{"formula": "SbF3", "sg": "Cmcm", "xc": "PET-MAD-S 1.6 (machine-learned potential)", "average volume per atom [Å^3/atom]": 14.7, "experimental value": "SbF3 (Ama2): volume = 16.76 Å³/atom (diffraction)"}
{"formula": "OsGe", "sg": "P2_13", "xc": "HISS", "average volume per atom [Å^3/atom]": 14.3}
{"formula": "Ag2POF5", "sg": "Imm2", "xc": "SevenNet-l3i5 (machine-learned potential)", "average volume per atom [Å^3/atom]": 17.1}
{"formula": "Al6WO12", "sg": "R-3", "xc": "r2SCAN", "average volume per atom [Å^3/atom]": 9.0}
{"formula": "Sr2SiF8", "sg": "C2/m", "case": "+1% uniaxial strain parallel to [001]", "xc": "PBEsol", "average volume per atom [Å^3/atom]": 14.1}
{"formula": "CsLi2Cl2I", "sg": "P21/m", "xc": "HSE06", "average volume per atom [Å^3/atom]": 33.1}
{"formula": "Li2MgIn", "sg": "Fm-3m", "xc": "r2SCAN", "average volume per atom [Å^3/atom]": 18.6}
{"formula": "Sb3Se2", "sg": "R-3m", "case": "-1.2% biaxial strain in the (0001) plane", "xc": "r2SCAN+SOC", "average volume per atom [Å^3/atom]": 28.3}
{"formula": "Ag4PbSiS6", "sg": "Cm", "xc": "PBEsol", "average volume per atom [Å^3/atom]": 22.5}
{"formula": "InScO3", "sg": "P6_3/mmc", "xc": "LDA", "average volume per atom [Å^3/atom]": 12.3}
{"formula": "Ca3NP", "sg": "P6_3/mmc", "xc": "LDA", "average volume per atom [Å^3/atom]": 20.1, "experimental value": "Ca3NP (Pm-3m): volume = 21.16 Å³/atom (diffraction)"}
{"formula": "Li2CrO2", "sg": "P-3m1", "xc": "MACE-MPA-0 (machine-learned potential)", "remark": "not the ground state", "average volume per atom [Å^3/atom]": 13.0}
{"formula": "ZrMoSe3Te", "sg": "P3m1", "xc": "rVV10", "average volume per atom [Å^3/atom]": 24.6}
{"formula": "Si2CN4", "sg": "Aea2", "case": "+0.5% biaxial strain in the (001) plane", "xc": "GFN1-xTB (tight binding)", "average volume per atom [Å^3/atom]": 14.4}
{"formula": "Cu2SnTe3", "sg": "Imm2", "xc": "HSE06", "average volume per atom [Å^3/atom]": 29.0}
{"formula": "Sn2Si3C4Ge", "sg": "R3m", "case": "at 1.5 GPa", "xc": "HSEsol", "average volume per atom [Å^3/atom]": 14.0}
{"formula": "MnAl", "sg": "Pm-3m", "case": "-0.8% (110) biaxial strain", "xc": "HSE06", "average volume per atom [Å^3/atom]": 14.7}
{"formula": "MgHgZn2O4", "sg": "Pmm2", "xc": "r2SCAN", "average volume per atom [Å^3/atom]": 13.0}
{"formula": "CaAgSb", "sg": "F-43m", "xc": "PET-OMAD-S (machine-learned potential)", "average volume per atom [Å^3/atom]": 25.3, "experimental value": "CaAgSb (Pnma): volume = 24.75 Å³/atom (diffraction)"}
{"formula": "Ti", "sg": "Fddd", "xc": "PBEsol", "average volume per atom [Å^3/atom]": 16.6, "experimental value": "Ti (P63/mmc): volume = 17.66 Å³/atom (diffraction)"}
{"formula": "PtAu", "sg": "P4/nmm", "case": "superlattice period 4 + 4", "xc": "PBEsol", "average volume per atom [Å^3/atom]": 16.0}
{"formula": "chalcopyrite MgSiAs2", "sg": "I-42d", "case": "-1% biaxial strain in the (110) plane", "xc": "LDA", "average volume per atom [Å^3/atom]": 22.6}
{"formula": "Ti2WPd3Ge3", "sg": "Amm2", "xc": "PBEsol", "average volume per atom [Å^3/atom]": 15.1}
{"formula": "LaIn2Ge2", "sg": "P-3m1", "xc": "r2SCAN+SOC", "average volume per atom [Å^3/atom]": 26.1}